Calculated properties

orthorhombic Ti2MnBe2 (Fdd2) was studied in r2SCAN meta-GGA, where its atomic volume equals 12.9 Å3/atom. tetragonal MgCuGe (P4/nmm) was studied in r2SCAN meta-GGA, where its atomic volume equals 16.3 Å3/atom. Within r2SCAN+rVV10, monoclinic RbTl2In2Br5 (P2) is found to have an atomic volume of 31.6 Å3/atom. cubic double perovskite Sr2AlTaO6 was studied in r2SCAN meta-GGA, where its atomic volume equals 11.8 Å3/atom. Within r2SCAN meta-GGA, Sc2GeSi2 (Pmmn) is found to have an atomic volume of 17.9 Å3/atom. Within DFT (PBEsol), trigonal CsSn2 (P-3m1) is found to have an atomic volume of 40.4 Å3/atom. hexagonal K2O2 (P-62m) was studied in r2SCAN meta-GGA, where its atomic volume equals 17.9 Å3/atom. Measurements on K2O2 (Cmce) find a volume of 19.10 Å³/atom (diffraction). triclinic MgSnP2Se6 (P-1) was studied in r2SCAN meta-GGA, where its atomic volume equals 24.7 Å3/atom.